formula & space group & functional & remark & result & expt. \\
\hline
monoclinic CuO & C2/c & r2SCAN0 & - & calculated band gap 4.31 eV & - \\
Na2IrO3 & C2/m & r2SCANh & - & calculated band gap 0.71 eV & band gap 0.34 eV (monoclinic layered honeycomb, single crystal, 130 K, angle-integrated photoemission with in-situ potassium deposition) \\
filled skutterudite CeFe4P12 & - & BEEF-vdW & - & calculated band gap 0.43 eV & band gap 0.13 eV (filled skutterudite, single crystal, fit to activated behaviour) \\
clinopyroxene CaMgO$_6$Si$_2$ & - & DFT (r2SCAN) & - & volume 10.9 Å³ per atom & volume 10.97 Å³/atom (diffraction) \\
defect chalcopyrite CdIn$_2$Te$_4$ & - & hybrid DFT (HSE06) & - & formation energy -0.51 eV/atom & - \\
α-Si$_2$U & - & vdW-DF2 & - & formation energy -0.21 eV/atom & formation enthalpy -128.1 kJ/mol (tellurium reaction calorimetry) \\
I$_2$Mo & Cmce, No. 64 & hybrid DFT (HSE06) & it relaxed far from the starting structure & calculated smallest valence-to-conduction band separation at the same k-point 2.65 eV & - \\
Heusler InPd$_2$Zr & - & hybrid DFT (HSE06) & - & formation energy -0.85 eV/atom & - \\
ZrO2 & P42/nmc & hybrid DFT (HSE06) & - & calculated smallest valence-to-conduction band separation at the same k-point 5.84 eV & ZrO2 (tetragonal, P42/nmc): smallest direct gap 5.87 eV (film, nanostructure, 5 nm layers in Al2O3 nanolaminate, Al2O3 absorption subtracted, optical transmission and reflection) \\
B2 AlNi & - & MS2 & - & lattice parameter a 2.862 Å & a = 2.88 Å \\
rutile F$_2$Zn & P4$_2$/mnm, No. 136 & PET-OMat, harmonic, on a structure that the potential relaxed and DFT didn't & without LO-TO splitting & highest-frequency Γ mode without LO–TO splitting 486 cm^-1 & highest zone-centre phonon 522 cm⁻¹ (rutile, single crystal, B2g mode) \\
beta-AgI & P63mc & r2SCAN+rVV10 & - & volume 34.6 Å³ per atom & volume 34.03 Å³/atom (diffraction) \\
ClF$_6$Na$_3$Sn$_2$ & R$\bar{3}$c, No. 167 & optB88-vdW & - & calculated band gap 3.22 eV & band gap 3.88 eV (UV-vis-NIR diffuse reflectance) \\
scheelite-type F$_4$LiLu & - & HSEsol & - & G$_{iso}$ 37.0 GPa; isotropic modulus of elasticity E 98.2 GPa; Poisson's ratio (polycrystalline average) 0.325; C$_{11}$ 139 GPa; C$_{12}$ 59.1 GPa; C$_{13}$ 68.5 GPa & - \\
rock salt CNb & Fm$\bar{3}$m, No. 225 & rev-vdW-DF2 & without LO-TO splitting & highest-frequency Γ mode without LO–TO splitting 529 cm^-1 & zone-centre TO phonon 17 THz (zone-centre optical mode, TO and LO not distinguished) \\
I$_6$TeTl$_2$ & P2$_1$/c, No. 14 & HSE06+D3 & - & formation energy -0.39 eV/atom & - \\
Al$_2$FeO$_4$ & Fd$\bar{3}$m, No. 227 & vdW-DF3-opt2 & - & bulk modulus 194 GPa & bulk modulus 210.3 GPa (hercinite, adiabatic) \\
half-Heusler CoHfSb & - & BEEF-vdW & - & C$_{33}$ 266 GPa; C$_{44}$ 71.7 GPa; C$_{66}$ 71.7 GPa & - \\
EuGe$_3$Ir & I4mm, No. 107 & PBE0 & - & G$_{iso}$ 46.9 GPa; isotropic modulus of elasticity E 121 GPa; Poisson's ratio (polycrystalline average) 0.295; C$_{11}$ 174 GPa; C$_{12}$ 43.5 GPa; C$_{13}$ 70.2 GPa & - \\
rhombohedral Sb2Te3 & R-3m & HSE06, corrected for spin-orbit coupling & - & calculated smallest valence-to-conduction band separation at the same k-point 0.35 eV & - \\
beta-FeSe & P4/nmm, No. 129 & vdW-DF3-opt2 & - & longitudinal sound velocity 3.37 km/s; shear-wave speed 2.02 km/s; characteristic Debye temperature Θ 235 K & Debye temperature 200 K (roughly, from the speeds of sound, on a single crystal) \\
Hg$_3$K$_2$S$_8$Sn$_2$ & Aea2, No. 41 & BLYP & - & lattice parameter a 20.518 Å; lattice constant b 10.160 Å; c lattice constant 9.517 Å & a = 19.563, b = 9.853, c = 8.467 Å (293 K, diffraction, on the paper's own axes) \\
Nb3Br8 & R-3m & r2SCAN0 & - & lattice parameter a 7.091 Å; c lattice constant 40.882 Å & a = 7.08, c = 38.975 Å (diffraction) \\
CuK$_2$NbS$_4$ & Fddd, No. 70 & vdW-DF2 & - & formation energy -1.24 eV/atom & - \\
Ba5Ta4O15 & P-3m1 & BLYP & - & calculated band gap 3.17 eV & band gap 3.9 eV (layered perovskite type, powder) \\
cubic CoSe$_2$ & - & DFT (r2SCAN) & - & energy required to separate the solid into free neutral atoms 3.59 eV/atom & - \\
Rh$_2$S$_3$ & Pbcn, No. 60 & revTPSS & - & lattice parameter a 8.486 Å; lattice constant b 5.995 Å; c lattice constant 6.144 Å & a = 8.462, b = 5.985, c = 6.138 Å (diffraction, on the paper's own axes) \\
PdSe & P42/mbc & DFT (PBE) & - & volume 20.5 Å³ per atom & volume 19.50 Å³/atom (153 K, diffraction) \\
orthorhombic CaGeO$_3$ perovskite & - & BEEF-vdW & - & formation energy -2.22 eV/atom & CaGeO3 (triclinic, P-1): formation enthalpy -2.6642 eV/atom (298 K) \\
ZrGeO4 & I41/a & r2SCAN+D3 & - & C$_{33}$ 331 GPa; C$_{44}$ 81.9 GPa; C$_{66}$ 108 GPa & - \\
B$_6$Pr & Pm$\bar{3}$m, No. 221 & rVV10 & - & volume 10.2 Å³ per atom & volume 10.00 Å³/atom (diffraction) \\
GaPd$_2$Zr & Fm$\bar{3}$m, No. 225 & OFR2 & - & lattice parameter a 6.384 Å & a = 6.375 Å (polycrystal, powder XRD) \\